DFT results

1. C4 Hg1 N4 Se4 Zn1 (P1, No. 1): DFT-r2SCAN (remark: doubtful: it relaxed to a cell whose proportions differ from the given one's by over 8%) computed widest gap near the Fermi level 2.627 eV, computed gap between filled and empty levels 2.627 eV
2. zinc diarsenide (P2_1/c, No. 14), lithium-on-zinc substitution (site 1 of 2), 1 of 8 replaced: DFT-HSE06 computed widest gap near the Fermi level 0.662 eV, computed gap between filled and empty levels 0.000 eV; vs experimental value: undoped ZnAs2 (P21/c): band gap 0.92 eV
3. cubic zinc(II) selenide: DD-r2SCANH computed widest gap near the Fermi level 2.901 eV, computed gap between filled and empty levels 2.901 eV; vs experimental value: band gap 2.82 eV (zincblende, direct)
4. Pb1 S1 Se1 Sn1 (R-3m, No. 166): r2SCAN0 computed widest gap near the Fermi level 0.918 eV, computed gap between filled and empty levels 0.918 eV
5. pyrite-type SiN2: evGW@r2SCAN computed widest gap near the Fermi level 7.358 eV, computed gap between filled and empty levels 7.358 eV
6. cubic inverse perovskite Ca3GeO: HSE12s computed widest gap near the Fermi level 0.478 eV, computed gap between filled and empty levels 0.478 eV; vs experimental value: Ca3GeO (Imma): optical gap 0.8 eV (from a Tauc plot for a direct gap, at room temperature, by diffuse reflectance, on a pressed powder)
7. Ge13 Si3 (R3m, No. 160): DFT-HSE06 computed widest gap near the Fermi level 0.945 eV, computed gap between filled and empty levels 0.945 eV
8. boron monoselenide, aluminum-on-boron substitution in a sheet, 1 of 32 replaced: DFT-HSE06 computed widest gap near the Fermi level 3.404 eV, computed gap between filled and empty levels 3.404 eV
9. montroydite (mercury(II) oxide), germanium-on-mercury substitution, 1 of 16 replaced: RS-DDH computed widest gap near the Fermi level 1.582 eV, computed gap between filled and empty levels 1.582 eV; vs experimental value: undoped HgO (Pnma): band gap 2.15 eV (300 K)
10. P1 Se4 Y1 (P-1, No. 2), arsenic-on-selenium substitution (site 1 of 4), 1 of 16 replaced: HSE06+D3(BJ) computed widest gap near the Fermi level 1.346 eV, computed gap between filled and empty levels 0.000 eV
11. xilingolite (Pb3Bi2S6), tin-on-bismuth substitution (site 2 of 2), x_Sn = 12.5%: DFT-HSE06 (remark: doubtful) computed widest gap near the Fermi level 0.559 eV
12. Na2Tl6TeBr7 (Cm), middle pair: DFT-HSE06 (remark: doubtful) computed widest gap near the Fermi level 1.411 eV
13. Ga2 Ge1 O6 Zn1 (P-3m1, No. 164): DFT-HSE06 computed widest gap near the Fermi level 1.317 eV, computed gap between filled and empty levels 1.317 eV
14. TaVO5 (Pnma), Cd substituting for V, 1 in 4: r2SCAN+rVV10 (remark: doubtful) computed widest gap near the Fermi level 1.273 eV
15. Cu2ZnSiS4 (Pmn21), Te substituting for S (site 1 of 3), 1 in 16: B1WC computed widest gap near the Fermi level 2.169 eV, computed gap between filled and empty levels 2.169 eV; vs experimental value: undoped Cu2ZnSiS4 (orthorhombic, wurtzite-derived, Pmn21): band gap 3.25 eV
16. Cl6 La1 Na3 (R-3, No. 148): DFT-HSE06 computed widest gap near the Fermi level 6.755 eV, computed gap between filled and empty levels 6.755 eV
17. Al1 In6 Sb7 (R3, No. 146): DFT-r2SCAN computed widest gap near the Fermi level 0.309 eV, computed gap between filled and empty levels 0.309 eV
18. cotunnite HfO2 (Pnma), Ti substituting for Hf, 1 in 16: PBE0 computed widest gap near the Fermi level 5.091 eV, computed gap between filled and empty levels 5.091 eV; vs experimental value: HfO2 (phase not stated): band gap 5.6 eV (approximate, gate dielectric)
19. Al3 As6 In5 P2 (Cm, No. 8), carbon-on-phosphorus substitution (next to 2 Al and 2 In), 1 of 4 replaced: DFT-PBEsol computed widest gap near the Fermi level 0.336 eV, computed gap between filled and empty levels 0.000 eV
20. Be1 Se2 Zn1 (P-4m2, No. 115), neutral antisite beryllium on the zinc sublattice, supercell of 32 atoms: DFT-HSE06 computed widest gap near the Fermi level 3.576 eV, computed gap between filled and empty levels 3.576 eV
21. RbAsO2 (Pbcm): DFT-HSE06 computed widest gap near the Fermi level 5.175 eV, computed gap between filled and empty levels 5.175 eV
22. Hf1 N4 O6 Ti5 (Cm, No. 8): DFT-HSE06 computed widest gap near the Fermi level 2.882 eV, computed gap between filled and empty levels 2.882 eV
23. stannite-type copper zinc tin sulfide, chromium-on-copper substitution, 1 of 8 replaced: DFT-HSE06 computed widest gap near the Fermi level 0.329 eV, computed gap between filled and empty levels 0.329 eV, net spin moment of the cell 5 μB, largest spin moment on one atom 3.899 μB
24. Ge1 Mn1 Na2 O4 (Pc, No. 7), iron-on-manganese substitution, 1 of 4 replaced: BEEF-vdW computed widest gap near the Fermi level 1.159 eV, computed gap between filled and empty levels 0.000 eV